Computed values

| Crystal | Space group | Case | Method | Remark | Result | experiment |
|---|---|---|---|---|---|---|
| La4Zn3Sb8 | I-42m, No. 121 | - | r²SCAN+rVV10 | - | shear modulus 36 GPa; Young's modulus 90 GPa | - |
| NaYBi2MgI12 | P312 | - | r2SCAN | - | net moment 0.00 μB per atom | - |
| ZrTa2SnC2 | P-3m1, No. 164 | - | r2SCAN | - | net moment 0.00 μB per atom | - |
| RaBa3Al8O16 | P-31m, No. 162 | - | r2SCAN | - | volume 14.7 Å³ per atom | - |
| Sr3SiO5 | Pa-3, No. 205 | - | PBEsol | - | energy of formation -3.01 eV per atom | - |
| Ca8Ni15SiO24(O2)7(OH) | Pm, No. 6 | - | r²SCAN+U | - | energy of formation -1.46 eV per atom | - |
| Sc5Ru4Ga | Cmmm, No. 65 | (100) surface | r2SCAN | - | work function 3.99 eV | - |
| BaLa5Sb6 | C2/m, No. 12 | (10-1) surface | r2SCAN | - | surface energy 0.49 J/m² | - |
| Y3Sb5O12 | I-43m | - | a learned potential, on slabs that it relaxed and DFT didn't | - | mean surface energy of the equilibrium shape, from slabs that a learned potential relaxed and DFT didn't 1.07 J/m²; share of the equilibrium shape on its main form of face, from slabs that a learned potential relaxed and DFT didn't 76 %; flatness of the equilibrium shape, from slabs that a learned potential relaxed and DFT didn't 1; elongation of the equilibrium shape, from slabs that a learned potential relaxed and DFT didn't 1; sphericity of the equilibrium shape, from slabs that a learned potential relaxed and DFT didn't 0.96 | - |
| MgAl2S4 | P-3m1, No. 164 | - | HSE06+D3 | - | energy of formation -1.35 eV per atom | - |
| TbGa3 | P63/mmc | - | r2SCAN | - | volume 19.1 Å³ per atom | TbGa3 (Pm-3m): volume 19.67 Å³/atom (diffraction) |
| TcSi2CN3 | Pnma, No. 62 | - | r2SCAN | - | volume 10.5 Å³ per atom | - |
| MnTi2N3 | P-3m1, No. 164 | - | r2SCAN | - | density 5.61 g/cm³; cohesive energy 5.97 eV/atom; states at Fermi level 0.37 per eV per atom | - |
| RbLi5Nb6O12 | P-3, No. 147 | - | r2SCAN | - | shear modulus 75 GPa; Young's modulus 183 GPa | - |
| Sr2PdO3 | Pmm2, No. 25 | - | r²SCAN+rVV10 | - | energy of formation -2.29 eV per atom | - |
| Ti9Zn6Sn2N6 | P-1 | - | r2SCAN | - | energy of formation -1.07 eV per atom | - |
| Ca2Si | P63/mmc, No. 194 | - | HSE06+D3 | - | volume 29.9 Å³ per atom | - |
| β1-NiZn | P4/mmm, No. 123 | - | r2SCAN | - | shear modulus 71 GPa; Young's modulus 186 GPa | - |
| Ni3In2Rh3O12 | R3 | - | r2SCAN | - | energy of formation -1.15 eV per atom | - |
| Sc7Pd39BeAlSn8 | Imm2, No. 44 | (101) surface | r2SCAN | - | surface energy 1.52 J/m² | - |
| Ti9Ru15Ge8 | P42/nnm | - | r2SCAN | - | density 9.45 g/cm³; cohesive energy 5.96 eV/atom; states at Fermi level 0.138 per eV per atom | - |
| ScTiN | P-3m1 | - | r2SCAN | - | net moment 0.00 μB per atom | - |
| BaAg2GeS4 | I-42m, No. 121 | - | HSE06 | - | volume 23.9 Å³ per atom | volume 23.36 Å³/atom (diffraction) |
| hexagonal perovskite Ba5Ta4O15 | - | - | HSE06 | - | net moment 0.00 μB per atom | - |
| SmPtSb | F-43m, No. 216 | - | r2SCAN | - | density 10.48 g/cm³; energy above competing phases -144 meV/atom | - |
| V2S3 | P21/m, No. 11 | (10-1) surface | r²SCAN+rVV10 | - | semilocal electron affinity 5.07 eV; semilocal ionisation energy 5.30 eV | - |
| BaNbO3 | P23, No. 195 | - | r2SCAN | the magnetic order is undecided | net moment 0.03 μB per atom | - |
| OsIr3Al5 | I4mm, No. 107 | - | r2SCAN | - | density 12.25 g/cm³; energy above competing phases 51 meV/atom; cohesive energy 6.13 eV/atom; states at Fermi level 0.20 per eV per atom | - |
| Sr2Ir | I4/mcm | - | PBEsol | - | net moment 0.00 μB per atom | - |
| ZnP2O6 | C2/c, No. 15 | - | HSE06 | - | energy of formation -2.14 eV per atom | ZnP2O6 (phase not stated): formation enthalpy -2.399 eV/atom (single crystal, 298.15 K) |
| HfTiO4 | P2/c, No. 13 | - | HSE06 | - | calculated least direct gap 4.98 eV | - |
| AuScW2O8 | C2/c | - | r2SCAN | - | net moment 0.00 μB per atom | - |